alpha-magnesium sesquicarbide, -2.4% biaxial strain in the (001) plane by LDA → cell volume per atom 12 Å3/atom
TaWMo4 (space group Cmmm) by HSE12s → cell volume per atom 16 Å3/atom
BeS (space group P42/mnm) by PBEsol → cell volume per atom 15 Å3/atom
Cu2AlS3 (space group Cm) by PBEsol → cell volume per atom 18 Å3/atom
Al3BN4 (space group P-43m) by PBEsol+SOC → cell volume per atom 9 Å3/atom
AuS2Cl (space group C2221) by rVV10 → cell volume per atom 25 Å3/atom
AlB2-type titanium diboride by HSE06 → cell volume per atom 8 Å3/atom [measured: volume 8.59 Å³/atom (diffraction)]
Ta3Nb3As3Sb2P (space group C2), -0.75% biaxial strain in the (001) plane by r2SCANh → cell volume per atom 18 Å3/atom
LaCu2Al3 (space group P6/mmm) by r²SCAN → cell volume per atom 18 Å3/atom
fluorite-type cobalt disilicide (space group Fm-3m), +1% biaxial strain in the (001) plane by HSE06 → cell volume per atom 12 Å3/atom [measured: unstrained CoSi2 (Fm-3m): volume 12.87 Å³/atom (diffraction)]
ordered Mg0.5Cd0.5Te (space group P-4m2) by PET-MAD-S 1.6 (machine-learned potential) → cell volume per atom 34 Å3/atom
lanthanum niobate (space group P4/nbm) by PBEsol → cell volume per atom 14 Å3/atom [measured: LaNbO4 (C2/c): volume 13.95 Å³/atom (diffraction)]